Task: estimate the r2SCAN+rVV10 result for Zr$_{5}$Ge$_{2}$Te$_{2}$ [Cmce].
Answer: elongation of the crystal's equilibrium form 1.02, flatness of the equilibrium crystal shape 2.06, percentage of total facet area from the dominant form in the equilibrium morphology 48 %, average surface energy of the equilibrium crystal shape 1.13 J/m2, formation energy of a 5 nm nanoparticle -0.747 eV per atom and sphericity of the equilibrium crystal shape 0.85

Task: estimate the r2SCAN+U+rVV10 result for Mn7Sb10O18Cl8 [P-1].
Answer: magnetic moment 0.00 μB per atom

Task: estimate the DFT (r2SCAN) result for FeBe16Sn7Ge8As32 [P-4].
Answer: magnetic moment 0.06 μB per atom

Q: What does r2SCAN+rVV10 give for Cu$_{2}$ZnSnTe$_{2}$Se$_{2}$ [Fmm2]?
A: The formation energy per atom is -0.33 eV per atom.

Q: What does DFT (r2SCAN) give for the (10$\bar{1}$4) surface of ZrTaC$_{2}$ [R$\bar{3}$m] (remark: on (10−14), O next to Zr, H to C and Zr)?
A: The activation barrier E$_{a}$ for H$_{2}$O(ads) dissociation calculated with the r2SCAN functional is 0.36 eV and the r2SCAN saddle-point energy for H$_{2}$O dissociation is -0.363 eV.

Q: What does DFT (r2SCAN) give for U$_{2}$RhSi$_{3}$ [P6/mmm]?
A: The maximum local moment m$_{max}$ is 2.33 μB, the μ$_{0M}$ is 0.00 T, the magnitude of the spin polarization at the Fermi level is 0.00 % and the energy of the lowest non-ferromagnetic order relative to the ferromagnetic state is -64 meV per magnetic atom.

Task: estimate the r2SCAN+rVV10 result for the (110) surface of BiO2 [C2/c].
Answer: CBM depth below vacuum (semi-local functional) 3.85 eV and ionization energy (IE) calculated with a semilocal XC functional 5.71 eV

Task: estimate the r2SCAN, against HSE06's band edges result for an aluminum interstitial in Ca$_{5}$Zr$_{3}$F$_{22}$ [P2$_{1}$2$_{1}$2].
Answer: energy separation between the deepest defect level and the nearest band edge 1.40 eV

Task: estimate the a learned potential, harmonic, on a structure that the potential relaxed and DFT didn't result for La$_{3}$WSi$_{6}$O$_{18}$ [P3].
Answer: lowest zone-center optical phonon frequency (MLIP, imaginary shown as negative) 29 cm-1, highest Γ-point phonon frequency without LO-TO splitting (machine-learning potential) 1095 cm-1, lowest cell-doubling zone-boundary phonon frequency (MLIP, imaginary modes shown as negative) 43 cm-1, largest imaginary phonon frequency from a machine-learning potential (given as negative, 0 if none) -28 cm-1 and highest phonon wavenumber calculated with a machine-learning force field 1119 cm-1

Q: What does r2SCAN+rVV10 give for NiAl$_{31}$Bi$_{16}$Sb$_{16}$ [C2]?
A: The shear modulus G is 28 GPa and the Young's modulus of elasticity is 71 GPa.

Q: What does r2SCAN+rVV10 give for Eu$_{3}$Tl$_{2}$ [P4/mbm]?
A: The average surface energy of the equilibrium crystal shape is 0.789 J/m2, the percentage of total facet area from the dominant form in the equilibrium morphology is 34 %, the flatness of the equilibrium crystal shape is 1.12, the elongation of the crystal's equilibrium form is 1, the sphericity of the equilibrium crystal shape is 0.96 and the formation energy of a 5 nm nanoparticle is -0.247 eV per atom.

Q: What does DFT (PBEsol) give for the (001) surface of Nb$_{5}$Cu [P4/mmm]?
A: The surface energy γ is 2.29 J/m2.

Task: estimate the DFT (r2SCAN) result for KUO$_{3}$ [Pm$\bar{3}$m].
Answer: energy to create one oxygen vacancy on a crystal facet 4.68 eV

Q: What does r2SCAN+rVV10 give for the (10-12) surface of La4Pt3Te [P63/mmc]?
A: The surface energy γ is 1.11 J/m2.

Q: What does DFT (r2SCAN) give for CsCl-type HfOs?
A: The shear modulus G is 131 GPa and the Young's modulus of elasticity is 332 GPa.

Q: What does hybrid DFT (HSE06) give for Cu$_{2}$In$_{2}$SeS$_{3}$ [C2]?
A: The computed smallest valence-to-conduction band separation at the same k-point is 1.12 eV.
In experiments on CuInSe0.5S1.5 (alloy, I-42d), the band gap is 1.33 eV (film, 295 K, optical transmission).